Computed values

Q: What does LDA give for a sheet of GeSe (+1% biaxial strain in its plane) (remark: doubtful)?
A: The electron affinity is 3.71 eV.

Task: estimate the PBE result for SnSi₆C₇ [R3m] (4 GPa).
Answer: lattice constant a 3.144 Å, lattice constant c 54.27 Å, density 3.981 g/cm³, mean distance to the nearest neighbour 1.894 Å, shortest distance from Sn to its first shell of neighbours 2.046 Å and longest distance from Sn to its first shell of neighbours 2.194 Å

Task: estimate the RPBE result for ilmenite-type LiTaO₃ [R3̄] (remark: doubtful).
Answer: mean electron mass 2.75 electron masses

Task: estimate the r2SCANh result for NaBaCeSbO₆ [F4̄3m].
Answer: calculated band gap 3.42 eV

Q: What does r2SCAN give for VO [Pm3̄m] (in the NbO lattice)?
A: The calculated band gap is 0.00 eV.

Task: estimate the PET-OMat-S (machine-learned potential) result for HfZrNi₂Al₂ [Amm2].
Answer: energy of formation -0.65 eV per atom

Q: What does r2SCAN give for NaAu3S2 [C2/m] (at 6 GPa)?
A: The volume is 19.8 Å³ per atom.

Task: estimate the PBEsol result for SrAl₂HfO₆ [R32].
Answer: calculated smallest direct gap 3.838 eV

Q: What does PBEsol give for Ba₃HfTiO₇ [I4mm]?
A: The energy of formation is -3.24 eV per atom.

Task: estimate the PBE+D3(BJ) result for WTiMo2Te8 [Pm] (+3% biaxial strain in the (010) plane).
Answer: volume 25.2 Å³ per atom

Task: estimate the PBEsol result for Ca2Mg2OF6 [Pmmn] (+2% biaxial strain in the (001) plane, other dimensions held).
Answer: energy relative to the unstrained cell 4.670 meV/atom and mean in-plane stress, positive in tension 3.558 GPa

As measured, AgGaSeS (alloy, I-42d) has a band gap of 2.33 eV (nanostructure, UV-vis absorption edge extrapolation).
Task: estimate the PBE0@PBE result for AgGaSeS [I2₁2₁2₁].
Answer: calculated band gap 2.51 eV